compound & symmetry & system & theory & remark & highest optical phonon frequency at Γ [1/cm] & expt. \\
\hline
nitratine (NaNO3) & R-3c & -2% biaxial strain in the (0001) plane & PET-MAD-S 1.6 (machine-learned potential) & without LO-TO splitting & 1374 & NaNO3 (R-3c): highest zone-centre phonon = 1384 cm⁻¹ (powder, film, micro-Raman) \\